DFT results

Calculations on hexagonal ScVC2 (#187) with r2SCAN yield a volume of 10.7 Å^3/atom.
Calculations on orthorhombic BaNb2O5 (#65) with r2SCAN yield a volume of 12.8 Å^3/atom.
Calculations on orthorhombic BeSiF6 (#44) with r2SCAN yield a volume of 11.3 Å^3/atom.
Calculations on trigonal Tl3(BH4)Cl2 (#156) with vdW-DF-cx yield a volume of 18.0 Å^3/atom.
With r2SCAN, we obtain for hexagonal LaPt2Cd3 (#191) a volume of 21.4 Å^3/atom.
With r2SCAN, we obtain for tetragonal Ta2WRu (#123) a volume of 16.3 Å^3/atom.
Calculations on CuPt-ordered GaAlAs2 with r2SCAN yield a volume of 22.8 Å^3/atom.
In the lab, HgCdO2 (C2/m) shows a volume of 15.04 Å³/atom (diffraction). Calculations on monoclinic HgCdO2 (#12) with r2SCAN+D4 yield a volume of 15.4 Å^3/atom.